Simulation summary

formula; space group; case; theory; remark; calculated bandgap [eV]; observed
Ni₂AuBi; F-43m, No. 216; -; DFT-LDA; -; 0.00; -
Rh4CoSi2; R-3m; -; LDA+SOC; -; 0.00; -
ZnSnSCl2; Cmcm; -0.8% uniaxial strain along [001]; DFT-LDA; -; 2.11; -
C8H5ClN4; P-1; +1% biaxial strain in the (001) plane, other dimensions held; DD-r²SCANH; doubtful: a control may not isolate what it is meant to, or may not be quite as described; 5.31; -
Sr2MgI6; C2/m; -; HSE06+D3(BJ); -; 4.17; -
C₁₀H₈N₂; P2₁/c, No. 14; +2% uniaxial strain parallel to [001]; r²SCAN+D3(BJ); -; 3.34; -
CuClI; P-1, No. 2; +0.75% uniaxial strain parallel to [100]; r²SCAN+D3(BJ); -; 0.00; -
C15 ZrCr₂; -; (111)-plane biaxial strain: +1.5%; LAK; -; 0.00; -
Ba4Zn6TlSiSn8; I-42m; -; r²SCAN+SOC; -; 0.00; -
tetragonal YC2; I4/mmm; -1% uniaxial strain along [110]; DFT-LDA; -; 0.00; unstrained YC2 (I4/mmm): band gap 0 eV (a metal, no gap)
Co₂Pt₃; C2/m, No. 12; lattice parameters set to Co₂Ni₃ values; r2SCAN meta-GGA; -; 0.00; -
ZrTeSe₂; Pm, No. 6; -; HSE06+D3(BJ); -; 0.00; -